Computed values

francium copper sulfide (FrCuS) [Cmcm, orthorhombic] / PET-MAD-S 1.6+D3(BJ) (machine-learned potential) / formation energy: -0.84 eV per atom
L12 VPt3 / DFT (PBEsol) / volume: 14.5 Å³ per atom; vs lab value: volume 14.59 Å³/atom (diffraction)